First-principles data

Within r²SCAN+U, tetragonal CrF$_6$Rb$_2$Sc in I4/mmm, tetragonal is found to have a net magnetization of 0.0 Bohr magnetons per atom. tetragonal B$_2$SnV$_5$ in I4/mcm, tetragonal was studied in DFT-r2SCAN, where its net magnetization equals 0.0 Bohr magnetons per atom. orthorhombic thulium orthochromite in Pnma, orthorhombic was studied in DFT-r2SCAN (remark: 4f moments left out), where its net magnetization equals 0.0 Bohr magnetons per atom. Within r²SCAN+rVV10, rhombohedral BrLaSe in R$\bar{3}$m, rhombohedral is found to have a net magnetization of 0.0 Bohr magnetons per atom. orthorhombic BaCdZn in Imm2, orthorhombic was studied in DFT-r2SCAN, where its net magnetization equals 0.0 Bohr magnetons per atom. CrTi3N3 in P4/mmm was studied in DFT-r2SCAN, where its net magnetization equals 0.0 Bohr magnetons per atom. Within r²SCAN+U, rhombohedral Mn$_2$O$_9$Rb$_2$Te$_3$ in R3m, rhombohedral is found to have a net magnetization of 0.0 Bohr magnetons per atom. AgVOF5 in Imm2 was studied in r²SCAN+rVV10, where its net magnetization equals 0.0 Bohr magnetons per atom. Tl3AlF6 in R-3m was studied in DFT-PBE, where its net magnetization equals 0.0 Bohr magnetons per atom. Within DFT-r2SCAN, rhombohedral CrFeMn$_2$O$_6$ in R3, rhombohedral is found to have a net magnetization of 0.6 Bohr magnetons per atom. monoclinic FeLu$_2$MnO$_6$ in P2$_1$/c, monoclinic was studied in r²SCAN+U (remark: the magnetic order is undecided), where its net magnetization equals 0.0 Bohr magnetons per atom. Within DFT-r2SCAN, cubic AgK$_3$O in Pm$\bar{3}$m, cubic is found to have a net magnetization of 0.0 Bohr magnetons per atom. Within DFT-r2SCAN, cubic F$_6$LuY in Fm$\bar{3}$m, cubic is found to have a net magnetization of 0.0 Bohr magnetons per atom. K2NiBr6 in C2/m was studied in r²SCAN+rVV10, where its net magnetization equals 0.0 Bohr magnetons per atom. Fe7SnN2 in P4/mmm was studied in DFT-PBE, where its net magnetization equals 0.0 Bohr magnetons per atom. D022 Pt$_3$V in I4/mmm, tetragonal was studied in DFT-r2SCAN, where its net magnetization equals 0.0 Bohr magnetons per atom. As measured, it has a saturation moment per atom of 0.025 μB (4.2 K, high-field magnetization to 150 kOe).